Computed values

As2Ba2O2Zn3 (space group I4/mmm, no. 139) by r2SCAN+rVV10 => volume 18.9 A^3/atom
Ta4SiTe4 (space group Ibam) by r2SCAN+rVV10 => volume 26.3 A^3/atom [expt.: Ta4SiTe4 (Pbam): volume = 25.67 Å³/atom (diffraction)]
HfNi4P2 (space group P42/mnm, no. 136) by r2SCAN meta-GGA => volume 11.9 A^3/atom
In2MgTe4 (space group I-4, no. 82) by r2SCAN meta-GGA => volume 36.2 A^3/atom
As3Pd4RhSr (space group Cmcm, no. 63) by r2SCAN meta-GGA => volume 18.2 A^3/atom
Ni2SnTm (space group P63/mmc, no. 194) by r2SCAN meta-GGA => volume 16.8 A^3/atom
BrF2Na (space group I-4m2, no. 119) by r2SCAN meta-GGA => volume 23.9 A^3/atom
AuCl8CuRb4 (space group Cmmm, no. 65) by r2SCAN+D3 => volume 28.7 A^3/atom
MgCoGe2 (space group Pnma) by r2SCAN meta-GGA => volume 15.2 A^3/atom
Nb3W3Re2C2 (space group P4mm), no spin by r2SCAN meta-GGA => volume 14.1 A^3/atom
CaMnI4 (space group C2/m) by r2SCAN+rVV10 => volume 36.9 A^3/atom
Cl2H4P2 (space group P-1, no. 2) by r2SCAN+D4 => volume 16.5 A^3/atom